First-principles data

compound; space group; case; method; result; observed
MgCrPBr; Pmm2; -; revPBE; calculated E_g 0.00 eV; -
PtS; P42/mmc; +0.5% biaxial strain in the (100) plane; GFN1-xTB (tight binding); cell volume per atom 18.7 Å^3/atom; unstrained PtS (P42/mmc): volume 18.36 Å³/atom (diffraction)
anatase-type tin(IV) oxide; -; -3% uniaxial strain parallel to [110]; PBE; cell volume per atom 14.5 Å^3/atom; unstrained SnO2 (P42/mnm): volume 11.91 Å³/atom (diffraction)
CrRuCN; R3m, no. 160; constrained to the CrMoCN lattice; PBE; "electronic density of states near the Fermi level (within about 0.2 eV) 0.805 states/eV per atom; mean carrier speed at the Fermi energy 1.644 10⁵ m/s; spin polarization near the Fermi level 53.38 %; largest on-site spin moment 1.942 μB"; -